DFT results

## LiCoO2 (space group P4/mmm), (110) surface, 8.3 Å film
DFT-PBE results
density of states within about 0.2 eV of the Fermi level: 0.486 states/eV per atom
spin polarisation near the Fermi level: -48.76 %
largest spin moment on one atom: 2.289 μB

## Ge1 Se1 Sn1 Te1 (space group Pmc21), two-dimensional structure, 1L nanosheet
PBE0@PBE results
calculated smallest direct gap: 1.931 eV

## Al4 In4 N12 Sc1 Y3 (space group P3m1), Vac_In^0 (site 1 of 2), 24 atoms per supercell, pure elements as reference
DFT-r2SCAN results
remark: doubtful: the cell isn't fully relaxed
formation energy: 5.02 eV

## Mg1 O4 Zn3 (space group Pm-3m)
PBE+D4 results
calculated widest gap near the Fermi level: 1.003 eV
calculated gap between filled and empty levels: 1.003 eV
measured: Mg0.25Zn0.75O (alloy, wurtzite, P63mc): band gap = 3.8 eV (film, 300 K, optical absorption)

## B3N2As (space group C2/m), (100) surface, 5.4 Å film
DFT (LDA) results
work function: 5.32 eV

## L11 CoPt (space group R-3m)
DFT (LDA) results
calculated band gap: 0.00 eV
measured: CoPt (phase not stated): band gap = 0 eV (metallic, no gap)

## Ba1 Ga1 Li1 P2 (space group I-4m2), (100) surface plane, 6.0 Å thick film
DFT-PBE results
remark: doubtful: it includes the strain energy of another functional's geometry
surface energy: 0.95 J/m2

## Ge1 S4 Sn1 (space group P2/m), two-dimensional structure, 2L
DFT (LDA) results
remark: doubtful: it includes the strain energy of another functional's geometry
cleavage energy: 0.18 J/m2

## Al1 Cu2 Ni1 (space group P2/m), at a (010) biaxial strain of +3.6%, indices referred to the ordered structure's axes
DFT-PBEsol results
density of states within about 0.4 eV of the Fermi level: 0.443 states/eV per atom

## Rh1 Y2 Zn1 (space group P4/mmm), Y_Zn^0, calculated in a cell of 32 atoms
DFT-PBE results
density of states within about 0.4 eV of the Fermi level: 0.760 states/eV per atom

## C1 Te2 Ti2 (space group I4/mmm), two-dimensional structure, 3L
r²SCAN+rVV10 results
work function: 4.65 eV

## Li1 Na1 Se4 Y2 (space group C2/m)
DFT-PBEsol results
transverse speed of sound in a polycrystal: 2.442 km/s
elastic Debye temperature: 281.1 K

## B6 La1 (space group Pm-3m), H_i^0, calculated in a cell of 28 atoms
rSCAN results
density of states within about 0.4 eV of the Fermi level: 0.120 states/eV per atom

## alpha-Bi2O3 (space group P21/c), (010) surface, 4.0 Å film
rSCAN results
remark: doubtful: it includes the strain energy of another functional's geometry
surface energy: 0.27 J/m2

## PaBr4 (space group I41/amd), neutral Pa vacancy, 30-atom cell, Br-rich
MACE-MPA-0 (machine-learned potential) results
formation energy: -4.94 eV

## B2 ScRu (space group Pm-3m), (110) surface, 9.0 Å film
DFT-PBEsol results
density of states within about 0.2 eV of the Fermi level: 0.991 states/eV per atom

## Ge1 Mn6 Nd1 Si5 (space group P6mm)
DFT-PBE results
density: 6.465 g/cm³
mean distance to the nearest neighbour: 2.468 Å
lattice constant a: 5.070 Å
lattice constant c: 7.926 Å
mean distance from Ge to its 6 nearest neighbours: 2.617 Å
mean distance from Si to its 6 nearest neighbours: 2.490 Å

## Pb1 Sc3 (space group I4/mmm)
PET-MAD-S 1.6 (machine-learned potential) results
volume: 23.7 Å³/atom

## C40 TaSi2 (space group P6222), (0001) surface plane, 6.5 Å thick film
PET-OMat-S (machine-learned potential) results
surface energy: 1.97 J/m2

## Ge7 N16 Si5 (space group P1), C_N (site 10 of 16), 1-in-16 replacement
HSE06@PBE results
calculated gap between filled and empty levels: 2.319 eV
net spin moment of the cell: 1 μB
largest spin moment on one atom: 0.242 μB

## C1 Ge1 Mg1 S1 (space group Pmm2), Vac_Ge^0, calculated in a cell of 32 atoms
DFT-r2SCAN results
largest shift of a host atom: 0.330 Å

## GeSi3C3Sn (space group P3m1), Sb substituting for Si (next to 3 C), 1 in 12
DFT-PBE results
remark: doubtful: it includes the strain energy of another functional's geometry
substitution energy: 2.29 eV

## MgH2MoO5 (space group P-1)
DFT-PBEsol results
calculated widest gap near the Fermi level: 4.033 eV
calculated gap between filled and empty levels: 4.033 eV

## fluorite-type LuH2, C_i^0, calculated in a cell of 24 atoms
DFT (LDA) results
density of states within about 0.4 eV of the Fermi level: 0.129 states/eV per atom